First-principles data

grattarolaite (Fe$_{3}$PO$_{7}$) (space group R3m, no. 160)
functional: PBEsol+U
remark: not the ground state
magnetic moment: 1.4 μB per atom

TaCr$_{2}$CN$_{2}$ (space group Amm2, no. 38)
functional: DFT (PBE)
magnetic moment: 0.1 μB per atom

TiRuO$_{4}$ (space group P2$_{1}$/c, no. 14), ε$_{biax}$ = +3% in the (010) plane, all other strains zero
functional: DFT-LDA
magnetic moment: 0.0 μB per atom

EuZnSn (space group Immm, no. 71), in the unit cell of EuZnGe
functional: DFT (PBEsol)
magnetic moment: 2.3 μB per atom

Y2Zn2MnO7 (space group P-421m)
functional: r2SCAN meta-GGA
magnetic moment: 0.2 μB per atom

L10 PdFe, collinear AFM, moments changing sign from one (100) plane to the next
functional: DFT (PBEsol)
magnetic moment: 0.0 μB per atom
observed: PdFe (alloy, Fm-3m): saturation moment per atom = 1.685 μB (magnetic induction)

Na$_{6}$TiCr$_{2}$F$_{18}$ (space group P321, no. 150)
functional: PBE+U
magnetic moment: 0.1 μB per atom

B1 HoP
functional: DFT-LDA
remark: not the ground state; doubtful: the cells may be in different spin or electronic states, so their differences needn't come from the stated change
magnetic moment: 2.0 μB per atom

LiMnAsO4 (space group I-4), -1.6% uniaxial strain along [001]
functional: DFT (PBE)
magnetic moment: 0.7 μB per atom

CoMo (space group Pm$\bar{3}$m, no. 221)
functional: DFT (PBE)
remark: not the ground state
magnetic moment: 1.0 μB per atom

MoNiSi (space group F-43m)
functional: r2SCAN meta-GGA
magnetic moment: 0.6 μB per atom

Sr$_{3}$HfMn$_{2}$O$_{9}$ (space group P4/mmm, no. 123)
functional: DFT (PBE)
remark: not the ground state
magnetic moment: 0.4 μB per atom

VNiSi (space group F$\bar{4}$3m, no. 216), in the unit cell of TaNiSi
functional: r2SCAN meta-GGA
magnetic moment: 0.3 μB per atom

CrCuAs (space group P-62m)
functional: DFT (PBE)
remark: not the ground state
magnetic moment: 1.3 μB per atom

half-Heusler NiMnSb
functional: r2SCAN meta-GGA
magnetic moment: 1.4 μB per atom
observed: saturation moment per atom = 1.31 μB (cubic, low temperature)

NiWO4 (space group P2/c), +2% uniaxial strain along [100]
functional: DFT (PBEsol)
remark: not the ground state
magnetic moment: 0.3 μB per atom

TiNbCo$_{4}$ (space group Pmma, no. 51)
functional: DFT-LDA
magnetic moment: 0.0 μB per atom

CoNi (space group P4/mmm, no. 123), biaxial ε$_{∥}$ = -0.75%, (001) plane
functional: DFT-LDA
magnetic moment: 1.1 μB per atom
observed: unstrained CoNi (alloy, Fm-3m): saturation moment per atom = 1.235 μB (magnetic induction)

RuAg (space group Cmmm)
functional: DFT (PBEsol)
magnetic moment: 0.3 μB per atom

Mn$_{2}$BiCl (space group P3m1, no. 156), under 6 GPa
functional: revPBE
magnetic moment: 0.0 μB per atom

K$_{2}$Li$_{4}$Mn$_{2}$O$_{5}$ (space group P2$_{1}$/c, no. 14)
functional: r2SCAN meta-GGA
magnetic moment: 0.0 μB per atom

rock salt SmO, under 12 GPa
functional: DFT (PBE)
magnetic moment: 2.9 μB per atom

Co2PtNi2 (space group R3m), +1.2% biaxial strain in the (11-20) plane
functional: DFT (PBEsol)
magnetic moment: 1.0 μB per atom

MoVS$_{3}$Se (space group P3m1, no. 156)
functional: DFT-LDA
magnetic moment: 0.0 μB per atom

Mn$_{2}$PdZn (space group P4/mmm, no. 123), biaxial ε$_{∥}$ = +2.4%, (001) plane
functional: r2SCAN meta-GGA
remark: not the ground state
magnetic moment: 2.1 μB per atom

Sr2HfRuO6 (space group I4/m)
functional: WC
magnetic moment: 0.2 μB per atom

ScMn$_{3}$Ga$_{7}$ (space group C2, no. 5)
functional: DFT (PBE)
magnetic moment: 0.4 μB per atom

SrNiOS (space group Pmmm)
functional: BLYP
remark: doubtful
magnetic moment: 0.1 μB per atom

BaCrSb$_{2}$ (space group I4/mmm, no. 139)
functional: SCAN
remark: not the ground state
magnetic moment: 1.0 μB per atom

CuAsF$_{4}$ (space group Cmmm, no. 65), under 12 GPa
functional: DFT (PBEsol)
magnetic moment: 0.0 μB per atom

Mn6GaAl (space group Cmmm), +1.6% biaxial strain in the (001) plane
functional: DFT (PBEsol)
magnetic moment: 0.4 μB per atom

Ta$_{2}$NbCrV$_{2}$C$_{4}$ (space group Pm, no. 6)
functional: DFT-LDA
magnetic moment: 0.0 μB per atom